DFT results

PW91 gives B1 potassium iodide an average volume per atom of 46.1 A^3/atom. Measurements on KI (Fm-3m) find a volume of 43.78 Å³/atom (diffraction).